ordered GaSb0.5As0.5 (space group P4mm, no. 99)
functional: PBE+D3(BJ)
a: 4.341 Å
c-axis lattice parameter: 4.663 Å
crystallographic density Dx: 6.350 g/cm³
average nearest-neighbour interatomic distance: 2.669 Å
average spacing between neighboring layers: 4.663 Å

TaAs2 (space group C2/m, no. 12)
functional: r2SCAN meta-GGA
a: 9.370 Å
lattice parameter b: 3.420 Å
c-axis lattice parameter: 7.801 Å
observed: a = 9.338, b = 3.385, c = 7.757 Å (monoclinic NbAs2-type, single crystal, 300 K, single-crystal X-ray diffraction, on the paper's own axes)

Li5CuO2S (space group P4/mmm), Cl substituting for S, 1 in 4
functional: DFT (PBE)
a: 3.876 Å
c-axis lattice parameter: 7.605 Å
avg. dopant–NN distance (12 neighbors): 2.771 Å
change in average atomic volume: 0.182 %

ZnAl3C3 (space group R3m, no. 160)
functional: DFT (PBEsol)
a: 3.379 Å
c-axis lattice parameter: 24.75 Å

Co2NiAl (space group I4/mmm, no. 139), point defect Cd_Al, Cd doping level: 20%
functional: DFT (PBE)
a: 3.556 Å
c-axis lattice parameter: 7.455 Å
avg. dopant–NN distance (12 neighbors): 2.618 Å
change in average atomic volume: 3.129 %

InBNP (space group R3m, no. 160), point defect S_P, S doping level: 25%
functional: DFT (PBE)
a: 3.396 Å
c-axis lattice parameter: 17.26 Å
avg. dopant–NN distance (3 neighbors): 2.176 Å
change in average atomic volume: 1.845 %

TiTa2Co9 (space group P4/mmm)
functional: DFT (PBEsol)
a: 3.570 Å
c-axis lattice parameter: 10.68 Å

Co2NiSi6 (space group I4/mmm, no. 139)
functional: DFT (PBE)
a: 3.797 Å
c-axis lattice parameter: 16.13 Å
crystallographic density Dx: 4.926 g/cm³
average nearest-neighbour interatomic distance: 2.313 Å
minimum interatomic distance: 2.301 Å

ordered Mg0.5Zn0.5Se (space group P3m1, no. 156), point defect Ga_Mg, Ga doping level: 25%
functional: r2SCAN meta-GGA
a: 4.099 Å
c-axis lattice parameter: 6.780 Å
avg. dopant–NN distance (4 neighbors): 2.576 Å
change in average atomic volume: 0.684 %

LaCuOSe (space group P4/nmm)
functional: DFT (PBE)
a: 4.076 Å
c-axis lattice parameter: 8.840 Å
crystallographic density Dx: 6.725 g/cm³
average nearest-neighbour interatomic distance: 2.456 Å
minimum interatomic distance: 2.385 Å
observed: a = 4.067, c = 8.797 Å (powder, X-ray diffraction)

K2AgBi (space group Cmcm, no. 63)
functional: DFT (PBE)
a: 10.80 Å
lattice parameter b: 8.478 Å
c-axis lattice parameter: 6.481 Å
crystallographic density Dx: 4.422 g/cm³
average nearest-neighbour interatomic distance: 3.238 Å
average distance between K and its 15 nearest neighbours: 4.001 Å

La2FeCoSi2 (space group P-4m2, no. 115), point defect Ga_Si, 1 in every 8 substituted
functional: DFT (PBE)
a: 4.061 Å
c-axis lattice parameter: 7.345 Å
avg. dopant–NN distance (4 neighbors): 2.447 Å
change in average atomic volume: 0.716 %

CsTlP2S6 (space group Imm2, no. 44)
functional: DFT (PBEsol)
a: 7.071 Å
lattice parameter b: 9.068 Å
c-axis lattice parameter: 8.360 Å
crystallographic density Dx: 3.665 g/cm³
average nearest-neighbour interatomic distance: 2.294 Å
minimum interatomic distance: 1.983 Å

ordered In0.75Ga0.25Sb (space group Cm, no. 8)
functional: DFT (PBE)
a: 15.32 Å
lattice parameter b: 4.628 Å
c-axis lattice parameter: 7.992 Å
crystallographic density Dx: 5.367 g/cm³
average nearest-neighbour interatomic distance: 2.785 Å
angle between the a and c axes of the conventional cell: 100.1 degrees

PtPdSi2 (space group Pmn2_1, no. 31), point defect Ni_Pd, 1 in every 8 substituted
functional: DFT (PBE)
a: 3.542 Å
lattice parameter b: 5.623 Å
c-axis lattice parameter: 6.048 Å
avg. dopant–NN distance (10 neighbors): 2.623 Å
change in average atomic volume: -1.069 %

ordered Ge0.5Si0.5O2 (space group C222_1, no. 20)
functional: DFT (PBEsol)
a: 7.043 Å
lattice parameter b: 7.046 Å
c-axis lattice parameter: 6.997 Å
crystallographic density Dx: 3.151 g/cm³
average nearest-neighbour interatomic distance: 1.660 Å
average distance between Ge and its 4 nearest neighbours: 1.760 Å